How well do first-principles methods describe Ag3BO3-I?

Volume: calculated: PBE 14.02 Å³/atom; HSE06 14.48 Å³/atom | experiment: 13.59 Å³/atom (diffraction)